Calculated properties

DFT (r2SCAN) predicts that PtSrGe₃ [I4mm] has a lattice constant a of 4.508 Å and a c of 10.133 Å. Experimentally, it has a = 4.486, c = 10.136 Å (X-ray powder diffraction).
r2SCAN on HSE06 geometries gives C on O's site next to N on O's site in monoclinic HfO2 [P21/c] (charge 0, spin 1/2, on the O site with 4 Hf at a mean 2.20 Å and the O site with 3 Hf at a mean 2.08 Å, about C1 symmetry, nucleus: O with 3 Hf at 2.02 to 2.14 Å, 2.92 Å from the atom with the most spin) (remark: this charge is never the stable one; the sign means little, as η is near 1) a C_Q(¹⁷O) of -0.46 MHz.
harmonic transition-state theory on r2SCAN+rVV10//rev-vdW-DF2 gives the CH₂CCCHCHCH + O → CH₂CCCHCHC + OH reaction with all species adsorbed on Rh(211) (remark: the same calculation in rev-vdW-DF2 missed its lab check on barriers; the slab's lower magnetic state isn't used) a log10 of the forward rate constant in site⁻¹ s⁻¹ at 200 °C and unit coverages of 1.3, a log10 of the forward rate constant in site⁻¹ s⁻¹ at 300 °C and unit coverages of 3.3, a log10 of the forward rate constant in site⁻¹ s⁻¹ at 400 °C and unit coverages of 4.7 and a log10 of the backward rate constant in site⁻¹ s⁻¹ at 300 °C and unit coverages of -1.3.
r2SCAN with a full core hole predicts that an O atom (neighbours Zn at 1.94 Å (which has 3 O), Zn at 1.96 Å (4 O), Zn at 2.11 Å (4 O), Zn at 2.26 Å (4 O); 2.72 Å from the defect) at an O vacancy (charge 0; the missing O was bonded to 1 In, 1 Ga and 2 Zn; nearest metals Ga at 1.7 Å, Zn at 1.7 Å, In at 1.8 Å, Zn at 2.3 Å and In at 3.4 Å) in amorphous 1:1:2 indium-gallium-zinc oxide (remark: such values missed their lab check; a learned potential made the glass) has an O K-edge XANES onset shift (same atom, with defect minus without) of -0.12 eV and a shift in the center of gravity of the O K-edge absorption relative to the same atom without the defect of -0.24 eV.
RPBE ΔSCF on r2SCAN+rVV10 geometries predicts that an N atom (bonded to 2 H and C, and to Mo of the surface) of intact adsorbed aniline on Mo(110), with half a layer of O in threefold hollows (2×1) (coverage 0.89 per nm²) (remark: its lab check passed, but had no case like this) has a N 1s core-level binding energy relative to E_F (calibrated against one experimental peak) of 400.20 eV.
HSE06-D3(BJ)//r2SCAN+rVV10 gives the reaction P (adatom) + Si (top layer) → P (top layer) + Si (adatom) (incorporation of an adatom) on clean Si(001)-(2×1) under −1.5% biaxial strain (2.29 nm² supercell) (remark: not checked against measurements) an E_inc (negative = favorable) of -0.42 eV.
hybrid DFT (HSE06) predicts that the Zrᵢ defect in silicon (charge +1, spin 3/2, about Td symmetry, nucleus: Zr with 10 Si at 2.52 to 2.81 Å, part of the defect and with the most spin) has a Voronoi spin population of the atom of 0.926 electrons, a net s-electron spin within the atom's projector augmented-wave sphere of 0.051 electrons, a net p-electron spin within the atom's projector augmented-wave sphere of -0.001 electrons and a d-projected spin magnetization within the atom's PAW sphere of 0.554 electrons.
HSE06 on r2SCAN geometries gives ZnO:S (P63mc, [S] = 2.6×10²¹ cm⁻³, 6.25% of O sites) (periodically repeated neutral dopants, lattice constants fixed at the undoped r2SCAN values, no SOC) (remark: not checked against measurements; the valence band edge is ill-defined) a calculated mean height above the valence band edge of the impurity band in the forbidden gap of 0.22 eV, a calculated onset of the in-gap impurity band (VBM set to zero) of -0.14 eV, a calculated E_max(in-gap impurity band) − E_v of 0.51 eV, a filling factor of the impurity band within the energy gap of 100 %, a S character of the in-gap impurity band of 30 % and an in-gap IB weight on the NN atoms of S of 23 %.